## tetragonal ZrHfO$_{4}$ (P$\bar{4}$m2)
PW91 results
average volume per atom: 11 Å³ per atom

## LiInCl4 (R-3m), at 6 GPa
PBEsol results
average volume per atom: 19 Å³ per atom

## rhombohedral CdZnO$_{2}$ (R3m)
PBE results
average volume per atom: 15 Å³ per atom

## WCr3O12 (Pm)
rVV10 results
average volume per atom: 12 Å³ per atom

## MnCo4Ni3 (P-4m2)
MACE-MPA-0 (machine-learned potential) results
average volume per atom: 11 Å³ per atom

## cubic Ti$_{4}$C$_{3}$N (Pm$\bar{3}$m), +3% uniaxial strain along [001]
GFN1-xTB (tight binding) results
average volume per atom: 10 Å³ per atom

## hexagonal IrCu (P$\bar{6}$m2)
PBEsol results
average volume per atom: 13 Å³ per atom

## tetragonal lithium indium oxide, -3% biaxial strain in the (001) plane
r2SCAN+rVV10 results
average volume per atom: 11 Å³ per atom

## orthorhombic Ta$_{2}$NbCN$_{2}$ (Imm2)
PET-OMat-S (machine-learned potential) results
average volume per atom: 12 Å³ per atom

## tetragonal WRuO$_{4}$ (P$\bar{4}$2$_{1}$m)
PET-OMat-S (machine-learned potential) results
average volume per atom: 11 Å³ per atom

## rhombohedral ScInO$_{3}$ (R32)
PBEsol results
average volume per atom: 12 Å³ per atom

## tetragonal TaSbSe$_{5}$ (I4mm)
MACE-MPA-0 (machine-learned potential) results
average volume per atom: 47 Å³ per atom

## orthorhombic tantalum pentoxide (Cmmm), +1% biaxial strain in the (100) plane
r2SCAN results
average volume per atom: 14 Å³ per atom
observed: unstrained Ta2O5 (Pmmm): volume = 12.73 Å³/atom (diffraction)

## monoclinic FeGa$_{13}$ (C2/m)
PET-OMat-S (machine-learned potential) results
average volume per atom: 18 Å³ per atom

## cubic manganese diselenide (Pa$\bar{3}$)
PBEsol results
remark: not the ground state
average volume per atom: 16 Å³ per atom

## orthorhombic In$_{2}$TeS (Ima2)
MACE-MPA-0 (machine-learned potential) results
remark: doubtful: it relaxed to a cell whose proportions differ from the given one's by over 8%
average volume per atom: 32 Å³ per atom

## Al3B5N8 (Imm2), at 3 GPa
rev-vdW-DF2 results
average volume per atom: 9 Å³ per atom

## AuInTeSe (R3m)
PET-OMAD-S (machine-learned potential) results
average volume per atom: 24 Å³ per atom

## orthorhombic TaNbP$_{2}$ (Imm2), +1% biaxial strain in the (010) plane
PET-OMat-S (machine-learned potential) results
average volume per atom: 16 Å³ per atom

## Na2V3S6Te (P-62m)
PET-OMat-S (machine-learned potential) results
average volume per atom: 19 Å³ per atom

## RbLaS2 (R-3m), +2.4% biaxial strain in the (10-10) plane
PBEsol results
average volume per atom: 31 Å³ per atom
observed: unstrained RbLaS2 (R-3m): volume = 30.54 Å³/atom (293 K, diffraction)

## orthorhombic Ge$_{3}$HfO$_{8}$ (Immm), +0.75% uniaxial strain along [010]
PET-MAD-S 1.6 (machine-learned potential) results
average volume per atom: 10 Å³ per atom

## cubic MgCu$_{4}$Sn (F$\bar{4}$3m), -2% uniaxial strain along [110]
PBEsol results
average volume per atom: 14 Å³ per atom

## cubic BaTaSbO$_{6}$ (F$\bar{4}$3m)
PBEsol results
average volume per atom: 14 Å³ per atom

## hcp Li (P63/mmc)
WC results
average volume per atom: 21 Å³ per atom
observed: volume = 21.34 Å³/atom (78 K, diffraction)

## hexagonal tungsten disulfide (P6$_{3}$/mmc), -0.8% biaxial strain in the (0001) plane
PBE+D3(BJ) results
average volume per atom: 17 Å³ per atom
observed: unstrained WS2 (P63/mmc): volume = 17.68 Å³/atom (diffraction)

## monoclinic Zn$_{3}$HgSe$_{4}$ (Pm), -0.5% biaxial strain in the (010) plane
PBEsol results
average volume per atom: 24 Å³ per atom

## cubic Zr$_{3}$Cu$_{2}$Zn (Fd$\bar{3}$m), at 3 GPa
PBEsol results
average volume per atom: 16 Å³ per atom

## HoY2Co9Al6 (P6/mmm)
PBE results
average volume per atom: 15 Å³ per atom

## rhombohedral Nb$_{2}$Si$_{3}$C$_{5}$ (R3m)
PBEsol results
average volume per atom: 12 Å³ per atom

## trigonal MgZn$_{2}$S$_{2}$Se (P3m1), -1.5% biaxial strain in the (0001) plane
revPBE results
average volume per atom: 22 Å³ per atom

## β-Mg3As2 (P-3m1)
revTPSS results
average volume per atom: 21 Å³ per atom
observed: Mg3As2 (Pn-3m): volume = 22.70 Å³/atom (diffraction)